BaSrSe₂O₆ (R3̄) was studied in HSE06, where its enthalpy of formation equals -1.85 eV per atom.
Within SevenNet-l3i5 (machine-learned potential), ScIr₂Ga intermetallic (Fm3̄m) (+2% (110) biaxial strain, out-of-plane dimension fixed) is found to have an energy relative to the unstrained structure of 15.40 meV per atom and a mean biaxial stress (tension positive) of 7.594 GPa.
Within HSE06, Ti2HfNbC4 (P4mm) is found to have a V/N of 10.9 A^3/atom.
CaAs₂S₄ (R3̄m) was studied in SevenNet-l3i5+D3(BJ) (machine-learned potential) (remark: without LO-TO splitting), where its top zone-centre optical mode equals 336 cm^-1.
Within PBEsol, TiNiCuAl intermetallic (F4̄3m) (4 GPa) is found to have a V/N of 12.5 A^3/atom.
Ga3B4Sb7 (R3m) was studied in r²SCAN (remark: metallic, and in good metals electrons carry most of the heat; the lattice part leaves out scattering by electrons, so may be too high), where its lowest Γ-point phonon frequency excluding acoustic modes (imaginary reported as negative) equals 33.35 cm^-1, its mean κ_lat (T = 300 K) equals 27.66 W/(m K), its κph(300 K) perpendicular to the c axis equals 33.36 W/(m K), its phonon thermal conductivity along the c-axis at room temperature equals 16.25 W/(m K) and its κl,avg (300 K, no isotope scattering) equals 28.95 W/(m K).
tin oxide (SnO₂) (I4̄) was studied in PET-OMAD-S (machine-learned potential), where its V/N equals 22.7 A^3/atom. Measurements on SnO2 (P42/mnm) find a volume of 11.91 Å³/atom (diffraction).
Within AFQMC, B₅N₄As (I4̄) is found to have a cohesive energy Ec of 5.861 eV per atom.
magnesium zinc oxide (MgZn₇O₈) (P3m1) (+1.5% equibiaxial strain in (0001)) was studied in r²SCAN, where its lowest Γ-point phonon frequency excluding acoustic modes (imaginary reported as negative) equals 89.50 cm^-1, its average electronic part of the relative permittivity equals 4.068 and its directionally averaged long-wavelength refractive index equals 2.017.
Lu₃AlC₂F₄ (Cm) was studied in r2SCAN+D3(BJ), where its average electronic part of the relative permittivity equals 5.353 and its directionally averaged long-wavelength refractive index equals 2.314.
Mo₂TiS₃Se₃ (P3m1) was studied in r2SCAN+rVV10, where its V/N equals 19.5 A^3/atom.
Within RS-DDH+SOC, silver indium gallium sulfide (Ag₂InGaS₄) (I4̄) is found to have a theoretical energy band gap of 1.87 eV.
ZrSSe (P3m1) was studied in r2SCAN+D3(BJ), where its cell length a equals 3.728 Å, its c equals 6.013 Å, its crystal density equals 4.641 g/cm^3, its average nearest-neighbour interatomic distance equals 2.604 Å and its mean separation ⟨d⟩ between zirconium and its 6 closest neighbors equals 2.626 Å.
RhPt₂Sn intermetallic (P4/mmm) (-1.2% [110] uniaxial strain) was studied in r2SCAN-L, where its near-Fermi-level density of states (DOS, window half-width ≈ 0.2 eV) equals 0.703 states/eV per atom and its average Fermi velocity equals 2.900 10⁵ m/s.
tin silicide (Sn₂Si₃) (C2/m) was studied in optPBE-vdW (remark: doubtful: it includes the strain energy of another functional's geometry), where its enthalpy of formation equals 0.13 eV per atom.
Within PBEsol, indium gallium antimonide (InGa₅Sb₆) (R3) (-2% equibiaxial strain in (0001)) is found to have a V/N of 28.6 A^3/atom.
TaCoNiCu intermetallic (Pmmm) was studied in PBEsol, where its theoretical energy band gap equals 0.00 eV.
GaAl₄P₄Bi (R3m) was studied in PBEsol, where its near-Fermi-level density of states (DOS, window half-width ≈ 0.2 eV) equals 0.105 states/eV per atom, its G_VRH equals 32.08 GPa, its Young's modulus (Voigt–Reuss–Hill average) equals 83.86 GPa, its elastic stiffness c11 equals 119.9 GPa, its elastic stiffness c12 equals 47.67 GPa and its elastic stiffness c13 equals 44.62 GPa.
magnesium bismuth telluride (MgBi₂Te₄) (R3̄m) ([0001]–[11̄00] shear strain: +1.2%) was studied in HSE06+D3(BJ) (remark: without LO-TO splitting), where its top zone-centre optical mode equals 228 cm^-1.
Within HSE06, rhombohedral BaBiO₃ (-0.8% [0001] uniaxial strain) is found to have a theoretical minimum direct energy gap of 2.098 eV, an energy relative to the unstrained structure of 0.436 meV per atom and a uniaxial stress (+ tensile, − compressive) of -1.071 GPa.
Within PBEsol, Hg₄As₅P₃ (P1) is found to have a V/N of 25.4 A^3/atom.
Within PBEsol, LiRbNa2Se2 (P4mm) is found to have a conduction-band effective mass of 0.24 mₑ.
Within rVV10, ZrHf₂SSe₅ (P3m1) is found to have an orientationally averaged effective hole mass (harmonic average) of 0.264 mₑ, a G_VRH of 23.22 GPa, a Young's modulus (Voigt–Reuss–Hill average) of 57.43 GPa, an elastic stiffness c11 of 114.2 GPa and an elastic stiffness c12 of 24.59 GPa.
Within r²SCAN, Cd₄S₂SeTe (I4̄) is found to have a V/N of 28.5 A^3/atom.